How well do first-principles methods describe Cu2C5NH12Br3 (P-1)?

Volume. In the lab it is 11.74 Å³/atom (173 K, diffraction). Calculations give 11.16 Å³/atom with r²SCAN+rVV10.